AgCsTe (space group Cmcm)
functional: HSEsol
atomic volume: 41.3 Å^3/atom

Cu$_2$CsICl$_2$ (space group P2$_1$/m)
functional: HSEsol
magnetic moment: 0.00 Bohr magnetons per atom

CaNaSb (space group Pnma)
functional: r²SCAN
calculated energy gap: 1.52 eV

Ge2SeS3 (space group Pc)
functional: HSE
calculated energy gap: 3.19 eV

iron(II) molybdate (FeMoO4) (space group I4_1md)
functional: r²SCAN
formation energy from the elements: -1.88 eV per atom
lab value: FeMoO4 (phase not stated): formation enthalpy = -1075 kJ/mol (298 K)

CuPt-ordered GaInP$_2$
functional: r²SCAN
mass per unit volume: 4.45 g/cm3
energy relative to the most stable decomposition products: 42 meV/atom
cohesive energy: 3.41 eV per atom

AgMnF3 (space group C2/m)
functional: r2SCAN+U
calculated minimum vertical gap between the valence and conduction bands: 0.97 eV

NbRbS$_2$ (space group P6$_3$/mmc)
functional: HSE
calculated energy gap: 0.95 eV

Cu5Sn2S7 (space group C2)
functional: GGA-PBE
formation energy from the elements: -0.35 eV per atom

PdHgF$_6$ (space group R-3m)
functional: LDA
formation energy from the elements: -1.47 eV per atom

Al$_4$Zn$_5$V$_3$ (space group I4/mmm)
functional: r²SCAN
magnetic moment: 0.00 Bohr magnetons per atom

Sc$_2$CaK$_2$S$_5$ (space group R3m)
functional: r2SCAN+rVV10
atomic volume: 23.0 Å^3/atom

BiGa$_2$ZnNi$_2$ (space group P-3m1)
functional: GGA-PBE
mass per unit volume: 8.20 g/cm3
energy relative to the most stable decomposition products: 42 meV/atom
cohesive energy: 3.32 eV per atom
Fermi-level density of states: 0.37 per eV per atom

ZnCuPtPd (space group I4/mmm)
functional: r2SCAN+rVV10
atomic volume: 13.4 Å^3/atom

Mo$_6$PbSe$_6$S$_2$ (space group P1)
functional: derived from a Pourbaix diagram (r2SCAN, with tabulated energies of ions and oxides)
maximum aqueous decomposition free energy per molybdenum atom between −0.2 and 0.2 V at pH 0: 0.64 eV

RbCr2H5S (space group Amm2)
functional: r²SCAN
largest site-resolved magnetic moment: 2.03 Bohr magnetons
magnetization: 0.00 T
energy by which FM order is favored over the best competing order: -250.6 meV per magnetic atom

Co$_8$O$_{17}$P$_4$Cl$_3$ (space group P1)
functional: r2SCAN+U
remark: the magnetic order is undecided
largest site-resolved magnetic moment: 2.87 Bohr magnetons
magnetization: 0.14 T
energy by which FM order is favored over the best competing order: -25 meV per magnetic atom

Ni$_3$Mn$_2$Ge (space group P6$_3$/mmc)
functional: r2SCAN+rVV10
mass per unit volume: 8.06 g/cm3
energy relative to the most stable decomposition products: -13 meV/atom
cohesive energy: 4.61 eV per atom
Fermi-level density of states: 0.51 per eV per atom

VMn2Sb3 (space group P63/mmc)
functional: r²SCAN
atomic volume: 21.4 Å^3/atom

MnOF (space group Pnma)
functional: r2SCAN+U
formation energy from the elements: -2.28 eV per atom

Pt$_2$FeMn (space group I4/mmm)
functional: r²SCAN
atomic volume: 14.5 Å^3/atom

VMgO$_3$ (space group Cmcm)
functional: r2SCAN+rVV10
atomic volume: 13.8 Å^3/atom
lab value: VMgO3 (Cmmm): volume = 13.88 Å³/atom (diffraction)

Pd3BrCl5 (space group P-1)
functional: r2SCAN+rVV10
atomic volume: 23.3 Å^3/atom

Rb2MgHfS4 (space group C2)
functional: DD-r2SCANH with spin-orbit coupling
offset of the lowest direct gap above the band gap computed with DD-r²SCANH: 0.05 eV

HgCu$_3$F$_8$ (space group C2/m)
functional: r²SCAN
formation energy from the elements: -1.73 eV per atom

TlCdRa (space group P6$_3$/mmc)
functional: r²SCAN
magnetic moment: 0.00 Bohr magnetons per atom

Ba3Nb4O13 (space group I4/mmm)
functional: HSE
calculated minimum vertical gap between the valence and conduction bands: 2.08 eV

AlLi$_6$Si (space group R-3m)
functional: GGA-PBE
formation energy from the elements: -0.19 eV per atom

HfHo$_2$O$_4$Br$_2$ (space group Ccce)
functional: GGA-PBE
remark: 4f moments left out
magnetic moment: 0.00 Bohr magnetons per atom

Rh2TaSbO8 (space group Cmm2)
functional: r²SCAN
atomic volume: 11.2 Å^3/atom

Li14N5 (space group C2)
functional: r²SCAN
largest site-resolved magnetic moment: 0.21 Bohr magnetons
magnetization: 0.05 T
abs((N_↑ − N_↓)/(N_↑ + N_↓)) at E$_F$: 100 %
energy by which FM order is favored over the best competing order: 5 meV per magnetic atom

K3ZnPH2 (space group R3m), start: HSE06
functional: G0W0@HSE06
minimum direct G0W0 band gap (HSE06 starting point): 2.83 eV
excess of the smallest direct quasiparticle bandgap over the fundamental one in one-shot GW from HSE06: 0.02 eV